Simulation summary

formula	space group	system	functional	remark	result	experiment
cobalt chloride (CoCl2)	-	2D sheet	WC	-	valence band maximum below the vacuum level 6.24 eV	-
CaB2I8	P-3m1, no. 164	-	PBEsol+D3(BJ)	-	m_h* (harmonic average over directions) 2.596 mₑ	-
Mo2Se3Te	P3m1, no. 156	biaxially strained by -1% in the (0001) plane	r2SCAN	-	m_h* (harmonic average over directions) 1.219 mₑ	-
CsNaPb2I6	P4/mmm, no. 123	-	PBEsol	-	V/N 48.6 Å³ per atom	-
magnesium metasilicate ilmenite	-	-	LDA	-	V/N 8.6 Å³ per atom	volume 8.75 Å³/atom (diffraction)
WMoO4	P-3m1, no. 164	-	PBE+D3(BJ)	-	formation energy per atom -1.89 eV atom⁻¹	-
In3PAs2	P3m1, no. 156	-	GFN1-xTB (tight binding)	-	V/N 27.5 Å³ per atom	-
YAl3Ga2N6	P3m1	-3.6% biaxial strain in the (0001) plane	PET-OMat-S (machine-learned potential)	-	strain energy 42.93 meV/atom; mean in-plane stress σ_∥ (positive = tensile) -20.42 GPa	-
SrSc2ZrO6	R32	-	HSE06	-	theoretical minimum direct band gap 4.653 eV	-
Al4P2AsSb	Pmm2, no. 25	+3% uniaxial strain parallel to [001]	PBEsol	-	strain energy 4.655 meV/atom; applied uniaxial stress (σ > 0 for tension) 2.254 GPa	-
InAlSb2	P3m1	+5.4% shear strain between [11-20] and [0001]	GW (G0W0 from LDA)	-	theoretical minimum direct band gap 0.696 eV	-
PtCu3Al4	P4/mmm, no. 123	-	EAM (force field)	doubtful: it relaxed to a cell whose proportions differ from the given one's by over 8%	V/N 14.8 Å³ per atom	-